DFT (r2SCAN) gives monoclinic AgPdF4 (C2/m, no. 12) a maximum local moment m_max of 0.63 μ_B, a magnetization of 0.00 T and a ferromagnetic stabilization energy relative to the lowest competing magnetic order of -18 meV per magnetic atom.

DFT (r2SCAN) predicts that the (321) face of cubic Nb6IrGa (Pm-3, no. 200) has a surface energy γ of 2.57 J/m2.

DFT (r2SCAN) predicts that moganite (silica) has a separation between the STH level and the top of the valence band of 1.99 eV and a stabilisation energy of the self-trapped hole relative to the delocalised hole of 0.709 eV.

RPA on RPBE's orbitals, for r2SCAN's lowest face gives cubic Ho3TlN (Pm-3m, no. 221) a RPA surface energy of 1.35 J/m2.

r2SCAN+rVV10 predicts that tetragonal Ag2MgGeSe4 (I-4, no. 82) has a calculated band gap Eg of 0.99 eV.

hybrid DFT (HSE06) gives orthorhombic Rb2HgSe2 (Pbam, no. 55) a calculated band gap Eg of 2.71 eV.

DFT (r2SCAN) predicts that tetragonal Pd7Au5 (P-4m2, no. 115) has an enthalpy of formation of -0.09 eV atom⁻¹.

When GaTe0.5Se0.5 (alloy, monoclinic, C2/m) is measured, the band gap is 1.8 eV (nanostructure, photoluminescence). G0W0 with spin-orbit coupling predicts that rhombohedral ordered GaTe0.5Se0.5 (R3m, no. 160) has a calculated band gap Eg of 1.40 eV.

a search for surface states (r2SCAN) gives tetragonal yttrium pyrogermanate a calculated energy range of the band gap covered by surface states of 0.52 eV, a calculated energy by which filled surface states extend into the bandgap of 0.51 eV and a calculated intrusion of empty surface bands into the bulk gap of 0.01 eV.

DFT (r2SCAN) predicts that the (10-1) face of monoclinic ordered In0.75Al0.25N (Cm, no. 8) has a surface energy γ of 1.55 J/m2.

HSE06+D3 gives tetragonal CuIn2AsTe2 (I-4m2, no. 119) an enthalpy of formation of -0.31 eV atom⁻¹.

DFT (r2SCAN) predicts that orthorhombic Ba3Pd2Zn (Pnma, no. 62) has a calculated density of 5.84 g/cm3, an energy relative to competing phases of 19 meV/atom, a cohesive energy of 3.11 eV atom⁻¹ and a DOS at the Fermi level of 0.55 per eV per atom.

DFT (r2SCAN) predicts that the (11-2) face of monoclinic Ca5Si2N6 (C2/m, no. 12) has a surface energy γ of 1.02 J/m2.

r2SCAN+U gives HgMnTeO6 (P312) an enthalpy of formation of -1.27 eV atom⁻¹.

r2SCAN+rVV10 predicts that tetragonal KZnSb (P4/nmm, no. 129) has a weighted surface energy of the Wulff shape of 0.34 J/m2, a percentage of total facet area from the dominant form in the equilibrium morphology of 45 %, a flatness of the minimum-surface-energy crystal shape of 1.902, an elongation of the Wulff shape of 1, a sphericity of the equilibrium crystal shape of 0.85 and a formation energy of a 5 nm nanoparticle of -0.376 eV atom⁻¹.

DFT (r2SCAN) gives hexagonal Co3GaSn2 (P6/mmm, no. 191) a calculated density of 8.22 g/cm3, an energy relative to competing phases of 76 meV/atom, a cohesive energy of 3.88 eV atom⁻¹ and a DOS at the Fermi level of 0.37 per eV per atom.

DFT (r2SCAN) gives tetragonal CsCdP (P4/nmm, no. 129) a ΔE for the lowest-energy site swap of two unlike atoms of 2.75 eV.

DFT (r2SCAN) predicts that orthorhombic NaHf4N5 (Immm, no. 71) has a bulk elastic modulus of 230 GPa.

PBEsol, at the ground state's structure gives monoclinic Y4Ga2O9 (P21/c, no. 14) an estimated EC − E_5d(Ce³⁺) of -0.09 eV.

r2SCAN+D4 gives trigonal Bi7RhGe8Te20 (P3m1, no. 156) an enthalpy of formation of -0.14 eV atom⁻¹.

DFT (r2SCAN) gives hexagonal Y3Mg2Cu3 (P63/mcm, no. 193) an enthalpy of formation of -0.19 eV atom⁻¹.

DFT (r2SCAN) gives the (31-40) surface of Ca2Pd6P3 (P-62m) a surface energy γ of 1.10 J/m2.

DFT (r2SCAN) gives hexagonal Ca5Ir3O12 (P-62m, no. 189) (remark: the magnetic order is undecided) a maximum local moment m_max of 0.73 μ_B, a magnetization of 0.08 T, a magnitude of the spin polarization at the Fermi level of 35 % and a ferromagnetic stabilization energy relative to the lowest competing magnetic order of -9 meV per magnetic atom.

r2SCAN, against HSE06's band edges gives B on Si's site in Ca3Si2O7 (P21/c) a donor depth below Ec of 5.09 eV, a defect PL peak position of 2.79 eV and a defect capture barrier Eb (classical) of 1.24 eV.

r2SCAN+rVV10 predicts that the (110) face of cubic Ag3Sn2Si3P6 (I-43m, no. 217) (remark: a learned potential puts a cut that couldn't be used 0.14 J/m² lower) has an electron affinity (semilocal DFT) of 4.78 eV and a semilocal ionization energy of 5.11 eV.

r2SCAN+rVV10 gives orthorhombic SrIrIn2 (Cmcm, no. 63) a calculated density of 8.89 g/cm3, an energy relative to competing phases of -30 meV/atom, a cohesive energy of 4.22 eV atom⁻¹ and a DOS at the Fermi level of 0.48 per eV per atom.

Measurements on ZrPdSn (F-43m) find a density of 8.32 g/cm³ (AgAsMg type, powder, X-ray density). vdW-DF3-opt2 predicts that half-Heusler ZrPdSn has a calculated density of 8.24 g/cm3 and an energy relative to competing phases of -106 meV/atom.

band alignment (HSE06, as a correction to r2SCAN+rVV10) predicts that the (110) face of chalcopyrite copper aluminum ditelluride has a HSE06 driving force for photocatalytic H₂ evolution at pH 7 of 0.87 eV, a HSE06 driving force for water oxidation at pH 7 of 0.16 eV and a minimum HSE06 band-edge margin of the lowest-energy surface for straddling the water redox potentials at neutral pH of 0.16 eV.

r2SCAN+rVV10 predicts that the (001) face of monoclinic MgAsSe3 (C2/m, no. 12) has an E_vac − E_VBM of 6.35 eV.

DFT (r2SCAN) gives L12 MnPd3 (Pm-3m, no. 221) a γ (most stable face and termination) of 1.63 J/m2 and a work function ϕ of the energetically favoured termination of the easiest-to-form crystal face of 4.93 eV.

r2SCAN+rVV10 predicts that the (211) surface of In32P31O (P-43m) has a surface energy γ of 1.03 J/m2.

DFT (r2SCAN) predicts that Ta2Pd3Se8 (Pbam) has a magnetic moment per atom of 0.00 Bohr magnetons per atom.